First-principles data

formula  symmetry  case  method  average volume per atom [Å³ per atom]  observed
hexagonal close-packed nickel  -  +1.5% strain applied along the [0001] axis  DFT (PBEsol)  10  unstrained Ni (Fm-3m): volume 10.94 Å³/atom (diffraction)
La2Sc3GaN6  No. 6  -  r2SCAN meta-GGA  13  -
Ti3FeTe6  No. 148  -  PET-OMat-S (machine-learned potential)  24  -
Y2TaAs3O  No. 71  -  DFT (PBEsol)  21  -
CaAu4Bi4  No. 87  -  HSEsol  26  -
HfV2C2  No. 44  -  DFT (PBEsol)  12  -
FeCo4Ni2  No. 160  ε_biax = -0.5% in the (0001) plane  DFT (PBEsol)  10  -
Ni2Co4Al3  P-3m1  -  SevenNet-l3i5 (machine-learned potential)  12  -